- ZnO (P6₃mc, no. 186): HSE06 calculated minimum direct band gap 2.407 eV; vs measured: ZnO (wurtzite, P63mc): band gap = 3.44 eV (single crystal, 10 K, photoluminescence)
- BaAl2O4 (P6322), +0.75% uniaxial strain along [1-100]: PET-MAD-S 1.6+D3(BJ) (machine-learned potential) volume 15 Å³ per atom; vs measured: unstrained BaAl2O4 (P6322): volume = 14.82 Å³/atom (diffraction)
- Cs₃Ag₃P₂ (R-3m, no. 166): PET-OMAD-S (machine-learned potential) C44 11.22 GPa, Hill-averaged Poisson ratio 0.320, polycrystalline longitudinal sound velocity 2.509 km s⁻¹, polycrystalline shear wave velocity 1.290 km s⁻¹, ΘD (elastic) 138.2 K
- FePt₂Ni (P4/mmm, no. 123), +0.5% biaxial strain in the (001) plane: HSE06 lowest zone-center optical phonon frequency (negative if imaginary) 103.3 1/cm
- Rb₅TlC₂O₆F₂ (Pm, no. 6): HSE06 calculated minimum direct band gap 5.219 eV
- ThOHBr (R-3m, no. 166): LDA (VWN) calculated minimum direct band gap 3.516 eV
- Zn₂HgAsI₃ (Pm, no. 6), +1.6% biaxial strain in the (010) plane: PBEsol (remark: without LO-TO splitting) highest phonon wavenumber at q = 0 (without LO–TO splitting) 253 1/cm
- Hf₄RhZn (P4/mmm, no. 123): r2SCAN a-axis lattice constant 3.251 Å, cell length c 10.82 Å, volumetric mass density 12.81 g cm⁻³, average nearest-neighbor distance 2.857 Å, average distance d_avg from Rh to the 8 nearest atoms 2.823 Å
- CsRb₂NbSe₃Te (Cm, no. 8), +3% uniaxial strain along [010], other dimensions held: HISS calculated minimum direct band gap 2.924 eV, elastic strain energy 2.152 meV/atom, stress along the uniaxial loading direction (positive for tension) 0.549 GPa
- YZrFeAl₃ (R3m, no. 160): r2SCAN D(E) averaged from about 0.2 eV below to about 0.2 eV above EF 0.664 states/eV per atom, spin polarization near the Fermi level -13.95 %, maximum spin magnetic moment on a single atom 2.757 μB
- SrCoO6Br (P312): PET-OMat-S (machine-learned potential) C44 39.40 GPa, Hill-averaged Poisson ratio 0.291, polycrystalline longitudinal sound velocity 6.106 km s⁻¹, polycrystalline shear wave velocity 3.316 km s⁻¹, ΘD (elastic) 470.1 K
- L21 ZrRu₂Sn, +1% biaxial strain in the (001) plane, other dimensions held: rev-vdW-DF2 (remark: without LO-TO splitting) highest phonon wavenumber at q = 0 (without LO–TO splitting) 198 1/cm
- Hf₂NbNi₆Ga₃ (Immm, no. 71): SevenNet-l3i5 (machine-learned potential) volume 14 Å³ per atom
- Mg2IrAl3 (R-3m): PBEsol B0 106 GPa
- CsPSSe₂ (Immm, no. 71): r2SCAN calculated band gap 1.6 eV
- CuCdZnO₃ (P-3m1, no. 164): PBEsol+DMFT maximum PM-phase persistent d-shell moment 0.932 μB, maximum instantaneous local moment of a d shell 0.968 μB